Task: estimate the r2SCAN+rVV10 result for C$_{28}$H$_{37}$N$_{3}$O$_{9}$ [P1].
Answer: formation energy -0.31 eV/atom

Q: What does r²SCAN give for Bi$_{4}$(BO$_{3}$)$_{4}$(O$_{2}$) [P$\bar{1}$]?
A: The formation energy is -1.74 eV/atom.

Task: estimate the r²SCAN result for CrCo$_{3}$P$_{4}$ [Pm].
Answer: formation energy -0.51 eV/atom

Task: estimate the r²SCAN result for Zr$_{2}$TiPt$_{4}$Sb$_{4}$ [I$\bar{4}$2m].
Answer: formation energy -0.97 eV/atom

Q: What does r²SCAN give for CrB-type CaSi?
A: The formation energy is -0.61 eV/atom.
Experiment gives CaSi (Cmcm) a formation enthalpy of -99.21 kJ/mol (powder, 298 K, Knudsen effusion mass spectrometry and microbalance).

Q: What does r²SCAN give for Ag$_{3}$BiO$_{3}$ [I4$_{1}$]?
A: The formation energy is -0.56 eV/atom.

Q: What does r²SCAN give for Sc$_{5}$ZrRh$_{6}$ [Cmmm]?
A: The formation energy is -1.03 eV/atom.

Task: estimate the r²SCAN result for La2YCuS5 [Pnma].
Answer: formation energy -2.14 eV/atom

Task: estimate the r²SCAN result for TiW$_{2}$Rh$_{9}$ [P4/mmm].
Answer: formation energy -0.41 eV/atom

Q: What does r²SCAN give for ScNiAs$_{2}$ [I4/mmm]?
A: The formation energy is -0.81 eV/atom.

Task: estimate the r²SCAN result for TiCoGe [Pnma].
Answer: formation energy -0.57 eV/atom

Q: What does r²SCAN give for SrLa$_{2}$F$_{8}$ [Cm]?
A: The formation energy is -4.36 eV/atom.